First-principles data

In7N5As2 (No. 160) by DFT (PBEsol) → volume 19 Å³/atom
Cd5ZnO6 (No. 10) by r2SCAN meta-GGA (remark: doubtful) → density of states within about 0.4 eV of the Fermi level 0.021 states/eV per atom
CoNiAsI (No. 156) by rSCAN → density of states within about 0.2 eV of the Fermi level 0.826 states/eV per atom, mean Fermi velocity 3.272 10⁵ m/s
B3AlN2As2 (No. 156), on the lattice of B3AlN2P2 by r2SCAN meta-GGA → calculated band gap 0.0 eV
Li4MoCrO8 (Amm2), -1.6% uniaxial strain along [010] by DFT (PBEsol) → calculated smallest direct gap 2.835 eV
Pb2AlBiO6 (No. 225), at 12 GPa by DFT (PBEsol) → calculated band gap 0.6 eV
ordered Ge0.5Si2.5N4 (No. 166) by DFT (PBEsol) → calculated band gap 2.4 eV
Cu2InAlO4 (No. 164) by SevenNet-0+D3(BJ) (machine-learned potential) (remark: without LO-TO splitting) → highest zone-center phonon frequency 758 cm-1
CdMnSe2 (No. 8) by DFT (PBEsol) → largest spin moment on one atom 4.140 μB
RuPdPt2Ge4 (No. 6), on the lattice of RuPdNi2Ge4 by DFT (PBE) → density of states within about 0.2 eV of the Fermi level 0.338 states/eV per atom
zinc-blende ZnSe (F-43m), +3% biaxial strain in the (111) plane by GW (G₀W₀@PBE) → calculated band gap 1.7 eV; vs experiment: unstrained ZnSe (zincblende, F-43m): band gap 2.7 eV (298 K)
Au (Fm-3m) by SevenNet-l3i5 (machine-learned potential) → volume 18 Å³/atom; vs experiment: volume 16.96 Å³/atom (diffraction)